DFT results

Formula & Space group & Case & Theory & Remark & Theoretical lowest direct band-gap energy E$_{dir}$ [eV] & expt. \\
\hline
SnGe$_2$Te$_2$Se & P1 & - & DFT-PBEsol & - & 0.329 & - \\
Ge$_3$Si$_3$N$_8$ & P$\bar{6}$ & (0001)-plane biaxial strain: -2.25%, cell clamped out of plane & HSE06@PBE & - & 5.014 & - \\
MgTiO$_3$ & P4mm & external pressure of 5 GPa & DFT (r2SCAN) & - & 3.687 & MgTiO3 (R-3) at ambient pressure: band gap = 3.7 eV (298 K) \\
β-tridymite SiO$_2$ & - & - & HSE06@PBE & - & 7.169 & SiO2 (P42/mnm): optical gap = 8.75 eV (single crystal, 290 K, optical absorption threshold) \\
Cs$_2$S$_3$ & Cmc2$_1$ & - & hybrid DFT (HSE06) & - & 2.439 & - \\
HgAsNI$_2$ & Amm2 & external pressure of 6 GPa & HSE06@PBE & - & 1.621 & - \\
HfSnO$_4$ & P$\bar{4}$m2 & - & B3LYP & - & 3.717 & - \\
Ti2W2MoS10 & - & sheet, on the lattice of Nb2W2MoS10 & hybrid DFT (HSE06) & - & 0.476 & - \\
trigonal Se & P3$_2$21 & shear strain of +4.5% between the [1$\bar{1}$00] and [0001] directions & PBE+D3(BJ) & - & 0.399 & unstrained Se (P3221): smallest direct gap = 1.95 eV (at an unstated temperature) \\
anatase-type ZrO$_2$ & - & -1.5% uniaxial strain parallel to [001] & GW (G0W0@PBEsol) & - & 5.920 & unstrained ZrO2 (monoclinic, P21/c): smallest direct gap = 5.3 eV (electron energy loss spectroscopy) \\
tetragonal ZnF$_2$ & - & - & hybrid DFT (HSE06) & - & 6.067 & band gap = 7.0 eV \\
Al$_4$PSbAs$_2$ & I$\bar{4}$ & +1.6% (001) biaxial strain & PBE0 & - & 2.321 & - \\
GaSbSe$_2$Te & - & ultrathin sheet & DFT-PBE & - & 0.763 & - \\
Pb$_2$HfZrO$_6$ & I4mm & -2% (110) biaxial strain & PW91 & - & 2.520 & - \\
Sc$_3$Al$_2$N$_5$ & Immm & - & hybrid DFT (HSE06) & - & 2.255 & - \\
cubic SrTiO$_3$ & - & +2.4% uniaxial strain parallel to [111] & GW (G0W0@LDA) & - & 3.691 & unstrained SrTiO3 (cubic perovskite, Pm-3m): smallest direct gap = 3.75 eV \\
K$_2$GaBO$_4$ & F$\bar{4}$3m & - & hybrid DFT (HSE06) & - & 5.186 & - \\
BeY$_2$P$_2$S & P$\bar{6}$m2 & - & DFT (LDA) & - & 1.284 & - \\
SnGe$_3$O$_8$ & Cmmm & +2.4% uniaxial strain parallel to [010] & HSE06@PBE & - & 2.862 & - \\
Zn3InScO6 & R3m & +3% uniaxial strain along [11-20] & TPSS & - & 1.114 & - \\
Mg$_2$CdO$_3$ & C2/m & +1.5% (100) biaxial strain & DFT (LDA) & - & 2.405 & - \\
Zn5S4Te & R3m & - & DFT (r2SCAN) & - & 0.679 & - \\
Zr$_3$GeO$_8$ & C2/m & keeping the Sn$_3$GeO$_8$ lattice & PBE+rVV10L & - & 2.341 & - \\
cubic Mg$_3$P$_2$ & - & - & HSE06@PBE & - & 2.295 & band gap = 1.6 eV (approximate value) \\
Pb$_3$ZrTi$_2$O$_9$ & Pm & - & mBJ & - & 2.879 & - \\
Au$_2$P$_3$ & C2/m & - & hybrid DFT (HSE06) & doubtful: the gap is so narrow that the bands may be crossed or inverted & 0.554 & - \\
Pb2HfTiO6 & P4mm & - & hybrid DFT (HSE06) & - & 3.990 & - \\
BaSrTi$_2$O$_6$ & Amm2 & +1.5% uniaxial strain parallel to [010] & rev-vdW-DF2 & - & 2.098 & BaSrTi2O6 (alloy, Pm-3m): smallest direct gap = 3.96 eV (film, optical transmittance) \\
BAlP$_2$ & P3m1 & - & GW (G0W0@PBE) & - & 2.051 & - \\
wurtzite ZnTe & P6$_3$mc & - & HSE06@PBE & - & 2.246 & ZnTe (P63mc): band gap = 2.3 eV (nanostructure, micro-photoluminescence of single nanowires at room temperature) \\
Pb$_2$ZrTiO$_6$ & R3m & -3% uniaxial strain parallel to [0001] & PBE0 & - & 4.808 & - \\
HgZnSSe & Pmm2 & - & revPBE & doubtful: the gap is so narrow that the bands may be crossed or inverted & 0.138 & - \\